Simulation summary

Task: estimate the PBE+D3(BJ) result for InAuBr2 in P3m1.
Answer: formation energy from the elements -0.33 eV atom⁻¹

Q: What does DFT (PBE) give for Ti2LaNaO6 in Amm2 (applied [010]–[001] shear of +5.4%) (remark: doubtful)?
A: The hole conductivity effective mass (directional harmonic mean) is 1.348 m_0.

Experimentally, Mg0.5Zn0.5O (alloy) has a band gap of 4.5 eV (film).
Q: What does HSE06@PBE give for ZnMgO2 in P4/mmm (ε = -4.5% along [100], all other strain components zero)?
A: The calculated electronic band gap is 3.81 eV.

Q: What does LDA (VWN) give for BiI in Pm-3m (remark: doubtful)?
A: The density of states within about 0.2 eV of the Fermi energy is 0.785 states/eV per atom.

Q: What does DFT-LDA give for stannite CdCu2SiTe4 in I-42m (at a pressure of 4 GPa)?
A: The calculated electronic band gap is 0.43 eV.

Q: What does DFT (PBEsol) give for Ga2AlP3 in I-4m2 (remark: doubtful)?
A: The electron effective mass m* is 0.36 m_0.

Task: estimate the HSE06@PBE result for GaAlSe3 in C2/m (at 1 GPa).
Answer: calculated electronic band gap 1.00 eV

In experiments on BP (F-43m), the smallest direct gap is 4.25 eV (film, photo- and electroreflectance).
Task: estimate the PBE0 result for zinc blende BP.
Answer: calculated Eg^dir 5.137 eV